{"formula": "BiEr2S2", "sg": "I4/mmm", "xc": "DFT-LDA", "average DOS within approximately ±0.2 eV of the Fermi level [states/eV per atom]": 6.205, "spin polarisation in the vicinity of the Fermi level [%]": -84.33, "maximum spin magnetic moment on a single atom [μB]": 2.518}
{"formula": "Si", "sg": "Ia-3", "case": "at 1.5 GPa", "xc": "DFT (r2SCAN)", "volume [Å³/atom]": 18, "measured": "Si (Ia-3) at ambient pressure: volume 18.26 Å³/atom (diffraction)"}